Calculated properties

Formula & Space group & System & Functional & Remark & Result & experiment \\
\hline
Hf$_3$ZrO$_8$ & #115 & biaxial ε$_∥$ = +0.8%, (110) plane & PET-OMat-S (machine-learned potential) & - & atomic volume 11.5 Å³/atom & - \\
TaTiS$_3$Te & #156 & P = 0.5 GPa & r²SCAN+D3(BJ) & - & atomic volume 21.1 Å³/atom & - \\
Na$_2$TaNbO$_6$ & #146 & - & PBE & - & a 5.544 Å; c 13.82 Å; crystal density 5.628 g/cm^3; mean NN distance 2.026 Å; min. O–1NN distance 1.917 Å; maximum distance from O to its first-shell neighbors 2.092 Å & - \\
In5BN6 & Cm & - & PET-MAD-S 1.6 (machine-learned potential) & - & lowest optical phonon frequency at Γ (imaginary shown as negative) -476.9 cm-1 & - \\
GeSi4 & R3m & - & GFN1-xTB (tight binding) & - & calculated energy gap 0.43 eV & Si0.8Ge0.2 (alloy, amorphous): optical gap = 1.62 eV (film, hydrogenated (a-Si1-xGex:H), glow discharge) \\
MnSeO$_3$F & #14 & - & PBE+U & - & a 4.990 Å; b-axis length 5.526 Å; c 12.21 Å; lattice angle β of the conventional cell 105.9 deg & - \\
MgZnSiO$_4$ & #24 & +1% axial strain in the [010] direction & PBEsol & - & atomic volume 11.4 Å³/atom & - \\
MnFe4Co2 & Fmm2 & +1.6% biaxial strain in the (001) plane & MACE-MPA-0 (machine-learned potential) & - & atomic volume 11.8 Å³/atom & - \\
Mn$_3$RhN & #221 & biaxial ε$_∥$ = +2.4%, (001) plane & PBEsol & doubtful & DOS within ~0.2 eV of E$_F$ 1.363 states/eV per atom; total energy per atom referenced to zero strain 23.44 meV/atom; mean in-plane stress (negative in compression) 14.82 GPa & - \\
Sr$_2$HfSnO$_6$ & #12 & P = 4 GPa & mBJ & doubtful & directional harmonic mean hole mass ⟨1/m$_h$*⟩⁻¹ 2.342 m₀ & - \\
Ca3SbN & Pm-3m & - & PBEsol & - & atomic volume 22.3 Å³/atom & volume = 22.87 Å³/atom (diffraction) \\
SbBN$_2$ & #164 & +3% axial strain in the [0001] direction & LDA & doubtful & electron effective mass 0.56 m₀ & - \\